Computed values

| formula | space group | system | method | remark | result | experiment |
|---|---|---|---|---|---|---|
| β-Y2Si2O7 | C2/m | (110) surface, 16.1 Å film | HSE06@PBE | - | ionization potential 7.67 eV | - |
| LiCoAs | P4/nmm | (001) slab, slab thickness = 6.1 Å | r2SCAN meta-GGA | - | surface energy γ 0.43 J/m^2 | - |
| TaNbN2 | P-6 | C substituting for N, 5.56% C | DFT (PBEsol) | - | lattice parameter along the a axis 5.190 Å; lattice parameter c 5.796 Å; mean distance between the dopant and its 5 nearest neighbours 2.135 Å; atomic volume change ΔΩ/Ω0 0.265 % | - |
| ZrTa4C5 | C2/m | Ti substituting for Ta (site 2 of 2), 1/12 substitution | r2SCAN meta-GGA | - | mean density of states in a window of roughly ±0.4 eV centred on EF 0.274 states/eV per atom | - |
| rhombohedral Sb2Te3 | R-3m | sheet, 2 layers | r2SCAN+D4 | - | conduction band minimum below the vacuum level 4.23 eV | - |
| Al4N3P | P3m1 | (11-20) surface, 4.9 Å film | PET-MAD-S 1.6 (machine-learned potential) | - | surface energy γ 1.43 J/m^2 | - |
| Ge3SSeTe | P3m1 | (11-20) surface, 4.0 Å film | DFT-LDA | - | computed minimum direct band gap 0.910 eV | - |
| ordered Si0.5Ge0.25Sn0.25 | R3m | - | DFT (PBE) | doubtful: it includes the strain energy of another functional's geometry | formation energy from the elements 0.11 eV/atom | - |
| hcp aluminium | P6_3/mmc | (10-10) slab, slab thickness = 12.3 Å | DFT (PBE) | - | surface energy γ 0.80 J/m^2 | Al (phase not stated): mean surface energy 1.08 J/m² (at melting point) |
| CuCrSe2 (copper chromium diselenide) | R3m | (11-20) slab, slab thickness = 3.6 Å | DFT-LDA | - | work function φ 4.90 eV | - |
| Sc2InGaO6 | R3 | neutral O interstitial, 40-atom cell, from the pure elements | DFT (PBEsol) | - | formation energy E_f 1.52 eV | - |
| Sc2SnO5 | Cmcm | (001) slab, slab thickness = 10.4 Å | DFT (PBEsol) | - | conduction band minimum below the vacuum level 2.07 eV | - |
| SrZn2PSb | P3m1 | - | DFT (PBEsol) | - | lattice parameter along the a axis 4.265 Å; lattice parameter c 7.347 Å; theoretical density 5.325 g/cm3; average distance from each atom to its closest neighbor 2.635 Å; average distance from P to its 4 nearest neighbors 2.525 Å | - |
| Cd2SeTe | R3m | (11-20) surface, 8.9 Å film | DFT (PBE) | - | ionization potential 5.43 eV | - |
| α-titanium | - | neutral single vacancy, vs. pure elements, 36 atoms/cell | DFT (PBE) | - | formation energy E_f 2.10 eV | Ti (P63/mmc): vacancy formation energy 1.27 eV |
| CsCl-type HfRu | - | (110) slab, slab thickness = 9.1 Å | DFT (PBEsol) | - | work function φ 4.49 eV | - |
| OsSbS | P2_1/c | - | HSE06 hybrid DFT | - | computed E_gap 1.95 eV | band gap 1.2 eV (thermal gap, from data above 700 K, resistivity vs temperature) |
| Y3Sc2InN6 | P2/m | Ca substituting for Sc, 1/4 substitution | r2SCAN meta-GGA | - | lattice parameter along the a axis 5.852 Å; lattice parameter b 3.383 Å; lattice parameter c 8.270 Å; mean distance between the dopant and its 6 nearest neighbours 2.478 Å; atomic volume change ΔΩ/Ω0 2.101 % | - |
| monoclinic zirconium oxide | P2_1/c | (001) slab, slab thickness = 10.6 Å | DFT (PBEsol) | - | ionization potential 7.16 eV | - |
| wurtzite indium monophosphide | P6_3mc | - | r2SCAN meta-GGA | - | cell volume per atom 25.8 A^3/atom | InP (F-43m): volume 25.03 Å³/atom (diffraction) |
| AlGa3TeSeS2 | P1 | - | SevenNet-l3i5 (machine-learned potential) | - | formation energy from the elements -0.52 eV/atom | - |
| PdSeS | P2_1/c | (001) slab, slab thickness = 11.6 Å | DFT (PBEsol) | - | surface energy γ 0.61 J/m^2 | - |
| Ta4MoS10 | Cm | two-dimensional crystal, 1-layer | DFT-LDA | - | mean density of states in a window of roughly ±0.2 eV centred on EF 0.506 states/eV per atom | - |
| Ba3SrH6N2Se12 | P-6 | - | PW91 | doubtful: it includes the strain energy of another functional's geometry | formation energy from the elements -0.49 eV/atom | - |